Q: What does r²SCAN+rVV10 give for CaY2Se4 (Pnma)?
A: The average QTAIM charge of Ca is 1.52 e, the average QTAIM charge of Y is 1.97 e and the average QTAIM charge of Se is -1.37 e.

Task: estimate the HSE06 hybrid DFT result for KI (Pm-3m).
Answer: theoretical smallest valence-to-conduction band separation at the same k-point 4.83 eV, theoretical band gap in the presence of spin-orbit coupling 4.35 eV and theoretical spin-orbit-corrected direct band-gap energy 4.48 eV
As measured, KI (Fm-3m) has a band gap of 6.1 eV. As measured, KI (rocksalt, Fm-3m) has a band gap of 6.0 eV.

Task: estimate the r²SCAN+rVV10 result for BaYAgS3 (C2/m).
Answer: K0 64 GPa

Task: estimate the r2SCAN meta-GGA result for CV₂ (Pnma, No. 62).
Answer: D(EF) 0.27 per eV per atom